{"compound": "Al2Ga3InN6", "space_group": "P-4m2", "method": "DFT (PBE)", "lowest optical phonon at the zone centre (negative if imaginary) [cm⁻¹]": 91.96}
{"compound": "hcp yttrium", "space_group": "P6_3/mmc", "system": "at 2 GPa", "method": "DFT (PBE)", "volume [Å³ per atom]": 31.4, "experiment": "Y (P63/mmc) at ambient pressure: volume 33.01 Å³/atom (diffraction)"}
{"compound": "Ru2PbSrO6", "space_group": "I-42m", "system": "+1.6% biaxial strain in the (100) plane", "method": "DFT (PBE)", "net moment [μB per atom]": 0.36}
{"compound": "PdLi2O2", "space_group": "Immm", "system": "-1.5% uniaxial strain along [010]", "method": "GW (G₀W₀@PBEsol)", "calculated band gap [eV]": 2.93}
{"compound": "AgCu3O2", "space_group": "Cmce", "system": "+2% biaxial strain in the (001) plane", "method": "DFT (LDA)", "remark": "doubtful", "mean in-plane stress, positive in tension [GPa]": 1.087}
{"compound": "CSi7", "space_group": "Pmm2", "method": "DFT (r2SCAN)", "calculated band gap [eV]": 0.00}
{"compound": "T′-neodymium copper oxide", "method": "DFT (r2SCAN)", "density of states at the Fermi level [states/eV per atom]": 1.572, "spin polarisation near the Fermi level [%]": 94.65, "largest spin moment on one atom [μB]": 2.828, "experiment": "ordered moment 1.3 μB (for Nd, roughly, at 0.4 K, by neutron scattering, on a single crystal)"}
{"compound": "AlInS3", "space_group": "Cm", "system": "-1% uniaxial strain along [010]", "method": "PBE+D3(BJ)", "energy relative to the unstrained cell [meV/atom]": 0.611, "uniaxial stress, positive in tension [GPa]": -0.894}
{"compound": "GaAlO3", "space_group": "R3c", "system": "at 2.5 GPa", "method": "PET-MAD-S 1.6 (machine-learned potential)", "remark": "without LO-TO splitting", "top optical phonon [cm⁻¹]": 729}
{"compound": "AgMn4NaO8", "space_group": "Pc", "method": "PBE+U", "lattice constant a [Å]": 6.109, "lattice constant b [Å]": 5.086, "lattice constant c [Å]": 11.69, "β of the conventional cell [°]": 94.50}
{"compound": "Pt3CoGe4", "space_group": "Pm", "system": "-1.6% biaxial strain in the (010) plane", "method": "DFT (PBE)", "volume [Å³ per atom]": 15.7}
{"compound": "Sn2CSi5", "space_group": "Cmm2", "system": "at 3 GPa", "method": "PET-OMat-S (machine-learned potential)", "volume [Å³ per atom]": 20.0}